First-principles data

Ge1 S1 Sc1 (P4/nmm) | DFT (PBEsol) | enthalpy of formation: -1.28 eV atom⁻¹
Ag1 Cd3 Pt6 (Pm) | hybrid DFT (HSE06) | enthalpy of formation: -0.21 eV atom⁻¹
Cu2 S4 Sn1 Zn1 (Pmn2$_1$) | LAK (remark: doubtful: it includes the strain energy of another functional's geometry) | enthalpy of formation: -0.66 eV atom⁻¹; vs experiment: Cu2 S4 Sn1 Zn1 (I-4): formation enthalpy = -467.6 kJ/mol
Ni1 Sc1 Zn4 (P$\bar{6}$m2) | DFT (PBEsol) | enthalpy of formation: -0.31 eV atom⁻¹